Compound & Space group & Case & Theory & Remark & Result & expt. \\
\hline
BaSnTeO6 & #188 & - & DFT-r2SCAN & - & harmonic mean of the directional hole effective masses 1.978 m₀ & - \\
TiTaWMo intermetallic & #35 & - & PET-OMat-S (machine-learned potential) & - & compression modulus 200 GPa & - \\
SrPd5 intermetallic & #191 & - & r2SCAN+SOC & - & average volume per atom 18.6 Å³/atom & volume = 18.66 Å³/atom (diffraction) \\
Si5C & I-4m2 & +1.5% biaxial strain in the (001) plane & GFN1-xTB (tight binding) & - & electronic DOS in a window of about ±0.2 eV centered on the Fermi energy 0.051 states/eV per atom; strain-induced change in total energy 4.204 meV per atom; average in-plane normal stress (+ tensile, − compressive) 2.572 GPa & - \\
GaAl3As3Sb & #8 & -1% biaxial strain in the (100) plane & SevenNet-l3i5 (machine-learned potential) & - & strain-induced change in total energy 1.879 meV per atom; average in-plane normal stress (+ tensile, − compressive) -1.212 GPa & - \\
Zr3PdZn2 intermetallic & #99 & - & PBEsol+SOC & doubtful: it includes the strain energy of another functional's geometry & ΔHf -0.37 eV/atom & - \\
germane (GeH4) & #217 & - & HSE06+D3 & doubtful: two programs disagree under rev-vdW-DF2 & calculated bandgap energy 7.60 eV & - \\
SnMoS4 (tin molybdenum sulfide) & #38 & - & rVV10 & - & calculated bandgap energy 0.00 eV & - \\
TaNb3VN5 (tantalum niobium vanadium nitride) & #156 & - & WC & - & electronic DOS in a window of about ±0.2 eV centered on the Fermi energy 0.124 states/eV per atom & - \\
NaYOsH6 (sodium yttrium osmium hydride) & #216 & at 8 GPa & DFT (LDA) & - & frequency of the lowest Γ-point optical mode (negative values denote imaginary frequencies) 191.0 cm^-1 & - \\
BeAg2PbS4 (beryllium silver lead sulfide) & #82 & - & PET-OMAD-S (machine-learned potential) & - & c44 21.68 GPa; Voigt-Reuss-Hill Poisson ratio ν_VRH 0.374; longitudinal wave speed cL in a polycrystal 3.939 km s⁻¹; isotropic aggregate VS 1.766 km s⁻¹; Debye characteristic temperature from elastic data 214.2 K & - \\
ordered CdS0.2Te0.8 & #82 & +3.38% shear strain between [001] and [110] & PET-OMat-S (machine-learned potential) & - & frequency of the lowest Γ-point optical mode (negative values denote imaginary frequencies) 40.24 cm^-1 & - \\